formula & space group & case & functional & result & experimental value \\
\hline
Sr3Zn3As4 & #220 & - & r2SCAN+rVV10 & static relative permittivity 27.4 & - \\
LaOF & F-43m & - & HSE06 hybrid DFT & computed smallest direct band-gap energy Eg,dir 6.72 eV & - \\
KNa(N3)2 & Cmme & - & r2SCAN meta-GGA & high-frequency dielectric constant 2.58; lowest optical phonon frequency 46 cm⁻¹; highest zone-centre phonon wavenumber with the longitudinal-optical (LO) correction 2186 cm⁻¹; dielectric factor 1/ε∞ − 1/ε0 in the Fröhlich coupling 0.251 & - \\
rubidium niobate & #160 & - & r2SCAN, of the electrons alone, at long wavelengths & refractive index 2.163; birefringence 0.135 & - \\
B2 LaCd & - & spin-restricted & r2SCAN meta-GGA & density ρ 6.87 g cm⁻³; cohesive energy of the solid 2.87 eV/atom; total density of states (TDOS) at EF 1.339 per eV per atom & - \\
CaTaN2 & #194 & - & DFT (PBEsol) & E_f -1.37 eV/atom & CaTaN2 (R-3m): formation enthalpy -643.7 kJ/mol (powder, high-temperature oxide melt drop solution calorimetry) \\
CrSb2S4Br & #12 & - & HSE06 hybrid DFT & computed smallest direct band-gap energy Eg,dir 1.66 eV & - \\
Li5InB3 & C2/m & - & r2SCAN meta-GGA & V/N 13.9 Å^3/atom & - \\